Simulation summary

With DFT-HSE06, we obtain for Lu3HfPd4 in Cm a lowest optical phonon at the zone centre (negative if imaginary) of 36.34 cm⁻¹. Calculations on V6WO12 in R-3 with PET-OMat-S (machine-learned potential) yield a lowest optical phonon at the zone centre (negative if imaginary) of 136.8 cm⁻¹. Calculations on CaLaNi2As2 in P-3m1 with DFT-PBEsol yield a lowest optical phonon at the zone centre (negative if imaginary) of 74.97 cm⁻¹. With DFT-r2SCAN, we obtain for Pb9Te2Se in C2/m a lowest optical phonon at the zone centre (negative if imaginary) of -42.09 cm⁻¹. With DFT-PBEsol, we obtain for Mg2OS in Pmmn (at 2 GPa) a lowest optical phonon at the zone centre (negative if imaginary) of 121.0 cm⁻¹, a mean lattice thermal conductivity at 300 K of 10.11 W/(m K) and a mean lattice thermal conductivity at 300 K with a single isotope of each element of 10.46 W/(m K). With PET-OMat-S (machine-learned potential), we obtain for InGa3AlSb5 in R3m a lowest optical phonon at the zone centre (negative if imaginary) of 28.73 cm⁻¹. With PET-MAD-S 1.6 (machine-learned potential), we obtain for Nb4AuAlC2 in P-6m2 a lowest optical phonon at the zone centre (negative if imaginary) of 68.63 cm⁻¹. Calculations on Bi2SSe2 in R-3m with DFT (LDA) yield a lowest optical phonon at the zone centre (negative if imaginary) of 45.23 cm⁻¹. Calculations on Ba2SrHf2O7 in I4/mmm with DFT-HSE06 yield a lowest optical phonon at the zone centre (negative if imaginary) of 23.17 cm⁻¹. With DFT-PBEsol, we obtain for barium aluminate (BaAl2O4) in Ama2 a lowest optical phonon at the zone centre (negative if imaginary) of 37.72 cm⁻¹, a mean electronic relative permittivity of 3.089 and a long-wavelength refractive index (mean over directions) of 1.758. As measured, BaAl2O4 (P63) has a refractive index of 1.683 (at 589 nm). Calculations on HfZrBi in I4/mmm with DFT-HSE06 yield a lowest optical phonon at the zone centre (negative if imaginary) of 49.79 cm⁻¹. Calculations on Cu2ZnSnS4 in I-42m (+3% uniaxial strain along [100]) with DFT-PBEsol yield a lowest optical phonon at the zone centre (negative if imaginary) of 70.76 cm⁻¹, a mean lattice thermal conductivity at 300 K of 12.47 W/(m K), a lattice thermal conductivity across the c axis at 300 K of 13.24 W/(m K), a lattice thermal conductivity along the c axis at 300 K of 10.93 W/(m K) and a mean lattice thermal conductivity at 300 K with a single isotope of each element of 12.71 W/(m K). In the lab, unstrained Cu2ZnSnS4 (I-42m) shows a thermal conductivity of 3 W/(m K) (300 K, measured total conductivity of a poor electrical conductor).